DFT results

Compound, Space group, System, Functional, Remark, Result, experiment
Na4LiF5, R-3m, "neutral Na vacancy (site 1 of 2), 30-atom cell", DFT (PBEsol), -, theoretical width of the largest electronic gap close to E_F 6.515 eV; theoretical HOMO-LUMO energy gap ΔE_HL 0.000 eV, -
Pb4SnSe3Te2, Cm, "I substituting for Te (site 2 of 2), 1 in 6", DFT-LDA, -, theoretical width of the largest electronic gap close to E_F 0.256 eV; theoretical HOMO-LUMO energy gap ΔE_HL 0.000 eV, -
InGaSe2, P-6m2, "neutral interstitial F atom, 32-atom supercell", DFT-LDA, -, theoretical width of the largest electronic gap close to E_F 0.314 eV; theoretical HOMO-LUMO energy gap ΔE_HL 0.000 eV, -
In2AlGaP2As2, Fmm2, -, HSEsol, -, theoretical width of the largest electronic gap close to E_F 1.409 eV; theoretical HOMO-LUMO energy gap ΔE_HL 1.409 eV, -
silicon carbide, Cmc21, "In replacing Si (site 2 of 2), doped with 25% indium and biaxially strained by +2% in the (11-20) plane", HSE06 hybrid DFT, doubtful, theoretical width of the largest electronic gap close to E_F 0.588 eV; net spin magnetic moment per cell 0.360 Bohr magnetons; maximum local spin moment 0.162 Bohr magnetons, "undoped SiC (phase not stated): band gap = 3.0 eV (indirect, at low temperature)"
spinel tin nitride, Fd-3m, "neutral N self-interstitial, 28-atom supercell", DFT (PBE), -, theoretical width of the largest electronic gap close to E_F 0.405 eV; theoretical HOMO-LUMO energy gap ΔE_HL 0.000 eV, "undoped Sn3N4 (γ, spinel, Fd-3m): band gap = 1.6 eV (direct, approximate)"
beta-silicon nitride, P63/m, "neutral interstitial Li atom, 42-atom supercell", SCAN, -, theoretical width of the largest electronic gap close to E_F 4.875 eV; theoretical HOMO-LUMO energy gap ΔE_HL 0.000 eV, undoped Si3N4 (amorphous): band gap = 5.0 eV (stoichiometric)
InAlO3, R3m, -, LDA (VWN), -, theoretical width of the largest electronic gap close to E_F 2.046 eV; theoretical HOMO-LUMO energy gap ΔE_HL 2.046 eV, -
Sn3SiO8, Cmmm, "neutral O monovacancy (next to 3 Sn), 24-atom supercell", PBE0@PBE, -, theoretical width of the largest electronic gap close to E_F 2.865 eV; theoretical HOMO-LUMO energy gap ΔE_HL 2.865 eV, -
yttrium oxytelluride, I4/mmm, -, WC, -, theoretical width of the largest electronic gap close to E_F 1.015 eV; theoretical HOMO-LUMO energy gap ΔE_HL 1.015 eV, -
Ba2ZrSnO6, P4/mmm, "neutral interstitial Cu atom, 30-atom supercell", DFT (PBEsol), -, theoretical width of the largest electronic gap close to E_F 1.366 eV; theoretical HOMO-LUMO energy gap ΔE_HL 0.000 eV, "undoped BaZr0.5Sn0.5O3 (alloy, Pm-3m): band gap = 4.2 eV (UV-vis diffuse reflectance at room temperature)"
hafnium titanate, I-4m2, "neutral Hf monovacancy, 30-atom supercell", r²SCAN+rVV10, -, theoretical width of the largest electronic gap close to E_F 2.356 eV; theoretical HOMO-LUMO energy gap ΔE_HL 0.264 eV, "HfTiO4 (orthorhombic, Pbcn): optical gap = 3.42 eV (film, annealed, indirect allowed transition, XPS Hf:Ti 0.38:0.62, optical absorption)"
wakefieldite (yttrium orthovanadate), -, "Ti replacing vanadium, 1 out of 6", WC, -, theoretical width of the largest electronic gap close to E_F 2.856 eV; theoretical HOMO-LUMO energy gap ΔE_HL 0.000 eV, "undoped YVO4 (I41/amd): band gap = 3.7 eV (phosphor host, Eu activated)"
LiF, Fm-3m, -, DFT (PBEsol), -, theoretical width of the largest electronic gap close to E_F 9.117 eV; theoretical HOMO-LUMO energy gap ΔE_HL 9.117 eV, "band gap = 13.7 eV (single crystal, direct)"
InGaAl2Se6, R3, "neutral interstitial H atom, 30-atom supercell", MS2, -, theoretical width of the largest electronic gap close to E_F 0.748 eV; theoretical HOMO-LUMO energy gap ΔE_HL 0.000 eV, -
GaAlO3, Cm, "Ge replacing Al (4-fold site), dopant: Ge, 25%", DFT (PBE), "doubtful: the moment doesn't fit the electron count, so bands are partly filled on this k-mesh", theoretical width of the largest electronic gap close to E_F 1.817 eV; theoretical HOMO-LUMO energy gap ΔE_HL 0.000 eV, "GaAlO3 (alloy, R-3c): band gap = 6.45 eV (film, XPS energy-loss onset)"
CdMnSe2, Cm, "neutral interstitial H atom, 32-atom supercell", r²SCAN+rVV10, -, theoretical width of the largest electronic gap close to E_F 1.158 eV; theoretical HOMO-LUMO energy gap ΔE_HL 1.158 eV, -
SnSi2C3, Imm2, "B replacing C (4-fold site), 1 out of 15", HSEsol, doubtful, theoretical width of the largest electronic gap close to E_F 0.494 eV, -
SiGe, P-6m2, -, DFT (PBE), -, theoretical width of the largest electronic gap close to E_F 0.356 eV; theoretical HOMO-LUMO energy gap ΔE_HL 0.356 eV, "Si0.5Ge0.5 (alloy, amorphous): optical gap = 1.45 eV (film, hydrogenated a-Si,Ge:H, about 50 at.% Ge, glow discharge, Tauc plot)"
Sc2AlN3, P4/mmm, -, r2SCAN meta-GGA, -, theoretical width of the largest electronic gap close to E_F 0.504 eV; theoretical HOMO-LUMO energy gap ΔE_HL 0.504 eV, -
CdTiPAs, R3m, "O replacing P, dopant: O, 25%", DFT (PBE), -, theoretical width of the largest electronic gap close to E_F 0.482 eV; theoretical HOMO-LUMO energy gap ΔE_HL 0.000 eV, -
Mg2CdO3, P-3m1, "N substituting for O (next to 3 Cd and 3 Mg), 1 in 12", DFT-LDA, doubtful, theoretical width of the largest electronic gap close to E_F 1.142 eV, -
inverse perovskite LiSrH3, Pm-3m, -, optB88-vdW, -, theoretical width of the largest electronic gap close to E_F 2.083 eV; theoretical HOMO-LUMO energy gap ΔE_HL 2.083 eV, -
Ba2CoO4, Pnma, -, HSE06 hybrid DFT, not the ground state, theoretical width of the largest electronic gap close to E_F 2.855 eV; theoretical HOMO-LUMO energy gap ΔE_HL 2.855 eV; maximum local spin moment 3.035 Bohr magnetons, "Ba2CoO4 (monoclinic, P21/c): ordered moment = 2.69 μB (single crystal, for Co, 5 K, single-crystal neutron diffraction)"